Simulation summary

crystal & space group & case & measured & functional & computed band gap E$_g$ [eV] \\
\hline
Sc2Ti2SiGe & Imma & - & - & optB86b-vdW & 0.00 \\
α-cristobalite GeO2 & P41212 & +3% biaxial strain in the (110) plane & unstrained GeO2 (amorphous): optical gap = 5.63 eV & DFT (PBEsol) & 3.37 \\
LiTiTe$_2$ & P-3m1, #164 & in the LiScTe$_2$ lattice & - & DFT-LDA & 0.00 \\
Y$_3$ScO & Pm-3m, #221 & - & - & WC & 0.00 \\
ordered NaInS$_{1.5}$Se$_{0.5}$ & C2, #5 & - & NaInS1.5Se0.5 (alloy, R-3m): band gap = 2.89 eV (optical reflectance) & r²SCANh & 2.97 \\
V2CuGa & P4/mmm & - & - & HSE06 hybrid DFT & 0.00 \\
ordered CaSe$_{0.25}$Te$_{0.75}$ & Cmmm, #65 & - & - & HSE06 hybrid DFT & 2.36 \\
ScCuSi & P6$_3$/mmc, #194 & +0.8% biaxial strain parallel to (0001) & - & DFT (PBEsol) & 0.00 \\
SrPbWO6 & P312 & - & - & AM05 & 1.53 \\
Ca$_6$HfO$_8$ & Fm-3m, #225 & - & - & DFT-LDA & 4.02 \\
Ti3Ru & Immm & -1% biaxial strain in the (001) plane & - & DFT-LDA & 0.00 \\
Sc$_2$MnAgC & P4/mmm, #123 & - & - & HSE06 hybrid DFT & 0.00 \\
NbMo$_5$W$_2$ & P-4m2, #115 & - & - & r2SCAN meta-GGA & 0.00 \\
Sr$_4$SnTe$_5$ & R-3m, #166 & - & - & HSE06 hybrid DFT & 1.98 \\
Au2Ga2Te3Se & C2 & -3.6% biaxial strain in the (001) plane & - & r²SCAN+D3(BJ) & 0.00 \\
CsRbTeF$_6$ & P3, #143 & +1% biaxial strain in (0001), no Poisson relaxation & - & r2SCAN meta-GGA & 5.30 \\